DFT results

With the study of doping limits (r2SCAN, against HSE06's band edges), we obtain for SnSi2O6 in C2/c, No. 15 an n-type doping limit below the conduction band minimum of -0.75 eV.

With r2SCAN+rVV10, we obtain for AgHg2GaSe4 in I-42m, No. 121 an E_f of -0.37 eV per atom.

With a hydrogen-like model (on r2SCAN+rVV10's band mass), we obtain for an interstitial Cu atom (Cu_{i}) in Ag2HgGeTe2S2 in C2, No. 5 (remark: a hydrogen-like estimate) a donor ionisation energy (EC − ED) of 0.01 eV and a depth of the defect's deepest level from the nearer band edge of 0.01 eV.

Calculations on cubic GeTe in Fm-3m with r2SCAN+rVV10 yield a shear modulus of 48 GPa and an elastic modulus of 111 GPa. Measurements on GeTe (R3m) find a shear modulus of 20 GPa (resonant ultrasound spectroscopy at room temperature). Measurements on GeTe (rhombohedral, R3m) find a Young's modulus of 58.5 GPa (ceramic, 300 K, derived from ultrasonic sound velocities).